First-principles data

Calculations on a freestanding sheet of AlSe [C2/m, #12] (2 layers) with r²SCAN+D3(BJ) yield a cleaving energy of 0.2 J m⁻².
With rSCAN, we obtain for a neutral Sn interstitial in SnSi7 [R3m] (32-atom cell, Sn-rich) (remark: doubtful: it includes the strain energy of another functional's geometry) an energy of formation of 4.2 eV.
With MACE-MPA-0 (machine-learned potential), we obtain for the (1 0 0) facet of Fe₄Co [C2/m, #12] (5.7 Å film) a surface energy γ of 2.8 J m⁻².
Calculations on the (11-20) surface of InGaAsSb [P3m1] (4.4 Å film) with GGA-PBE yield an E_vac − E_VBM of 5.2 eV.
Calculations on the (101̄0) facet of 2H-AlN (5.4 Å film) with PBE+D3(BJ) yield an electron affinity χ of 3.1 eV. In the lab, AlN (P63mc) shows an electron affinity of 1.9 eV.
Calculations on the (1 1 0) facet of PbBi [P4/mmm, #123] (4.9 Å film) with GGA-PBE yield a mean density of states in a window of roughly ±0.2 eV centred on EF of 0.466 states/eV per atom.
With MS2, we obtain for Pb₄SnSeTe₄ [Imm2, #44] (remark: doubtful: it includes the strain energy of another functional's geometry) a heat of formation of -0.4 eV per atom.
Calculations on the (0 0 1) facet of Li₂HOI [Pnma, #62] (9.7 Å film) with PW91 yield an electron affinity χ of 2.0 eV.
Calculations on the (1 0 0) facet of NbAs₂ [C2/m, #12] (8.1 Å film) with DFT-LDA yield a mean nearest-neighbor separation of 2.597 angstrom, a z_max − z_min of the slab's atomic positions of 6.324 angstrom and a minimum nearest-neighbour distance of 2.550 angstrom.
Calculations on a freestanding sheet of Hf₃S₄Se₂ [Cm, #8] (1 layer) with vdW-DF-cx yield a harmonic mean of the directional hole effective masses of 0.211 mₑ.
Calculations on MoTa₂VO₈ [Cm, #8] with SevenNet-0 (machine-learned potential) yield a Hill shear modulus of 36.50 GPa, a Young's modulus (Voigt–Reuss–Hill average) of 100.6 GPa, a maximum phonon frequency at Γ (simulation cell) of 743.5 cm⁻¹, a VRH Poisson's ratio of 0.378, an aggregate compressional wave velocity VP of 5.421 km s⁻¹ and a transverse elastic wave velocity in the polycrystal of 2.400 km s⁻¹.
With WC, we obtain for the (1 0 0) facet of AlB₂N₃ [I4̄m2, #119] (6.8 Å film) an electron affinity χ of 4.0 eV.
With GGA-PBEsol, we obtain for Hf₂Ti₂CN₃ [R3̄m, #166] a mean density of states in a window of roughly ±0.4 eV centred on EF of 0.313 states/eV per atom.
Calculations on Mo substituting for Ta in AgTaS3 [Cmcm] (1 in 6) with MACE-MPA-0 (machine-learned potential) yield an energy of substitution of 1.6 eV.
With r²SCAN+rVV10, we obtain for a freestanding sheet of Mo₂Te₃S [Cm, #8] (3 layers) a mean nearest-neighbor separation of 2.563 angstrom, a vertical distance between the top and bottom atoms of 17.80 angstrom and a mean interlayer spacing ⟨d⟩ of 7.033 angstrom.
With GGA-PBE, we obtain for LiGaSe2 [R3m] a volume per atom of 24 A^3/atom. In experiments on LiGaSe2 (Pna21), the volume is 22.98 Å³/atom (diffraction).